First-principles data

Task: estimate the DFT-r2SCAN result for the α-lithium aluminum hydride(11-2) surface.
Answer: IP 6.61 eV

Q: What does derived from DFT (r²SCAN) give for orthorhombic indium vanadate?
A: The E<sub>g</sub> (r2SCAN starting point of G0W0) is 3.60 eV.

Q: What does DFT-r2SCAN give for tetra-auricupride (AuCu)?
A: The crystallographic density D<sub>x</sub> is 14.89 g/cm^3, the energy relative to competing phases is -7 meV/atom, the E<sub>coh</sub> per atom is 3.71 eV atom⁻¹ and the electronic DOS g(E<sub>F</sub>) is 0.28 per eV per atom.
In the lab, AuCu (tetra-auricupride, P4/mmm) shows a density of 15.03 g/cm³.

Q: What does r²SCAN+U give for scheelite calcium tungstate?
A: The magnetic moment is 0.00 μB per atom.

Q: What does DFT-r2SCAN give for trigonal Na<sub>2</sub>BaMgP<sub>2</sub>O<sub>8</sub> in P-3?
A: The crystallographic density D<sub>x</sub> is 3.90 g/cm^3, the energy relative to competing phases is -28 meV/atom and the E<sub>coh</sub> per atom is 5.34 eV atom⁻¹.

Task: estimate the DFT-r2SCAN result for Zr2MoCd in Fm-3m.
Answer: crystallographic density D<sub>x</sub> 8.12 g/cm^3, energy relative to competing phases 114 meV/atom, E<sub>coh</sub> per atom 4.54 eV atom⁻¹ and electronic DOS g(E<sub>F</sub>) 0.92 per eV per atom

Task: estimate the r²SCAN+U result for triclinic GaFeBi<sub>2</sub>O<sub>6</sub> in P1.
Answer: modulus of elasticity in shear 46 GPa and elastic modulus (E) 116 GPa

Task: estimate the DFT-r2SCAN result for orthorhombic Fe<sub>2</sub>Sc<sub>3</sub>Si<sub>3</sub> in Cmcm.
Answer: crystallographic density D<sub>x</sub> 4.29 g/cm^3, energy relative to competing phases 4 meV/atom, E<sub>coh</sub> per atom 5.10 eV atom⁻¹ and electronic DOS g(E<sub>F</sub>) 0.35 per eV per atom

Task: estimate the DFT-r2SCAN result for rock salt scandium nitride.
Answer: ΔE<sub>f</sub> -2.18 eV atom⁻¹
In the lab, it shows a formation enthalpy of -284.5 kJ/mol (single crystal, 298 K).

Q: What does DFT-r2SCAN give for cubic TiCd<sub>2</sub>O<sub>4</sub> in Fd-3m?
A: The modulus of elasticity in shear is 49 GPa and the elastic modulus (E) is 133 GPa.

Task: estimate the DFT-r2SCAN result for hexagonal MnNiGe in P63/mmc.
Answer: V/N 13.1 Å³/atom

Q: What does first-order quasi-harmonic phonons in HSE06 (with r²SCAN's k-mesh correction) give for orthorhombic CdSr<sub>2</sub>As<sub>2</sub> in Cmc2<sub>1</sub>?
A: The HSE06 volume at room temperature including vibrational effects is 29.48 Å³/atom and the fraction of the positive contribution to thermal expansion canceled by modes with negative Grüneisen parameters at room temperature (HSE06) is 3 %.
When it is measured, the volume is 28.52 Å³/atom (150 K, diffraction).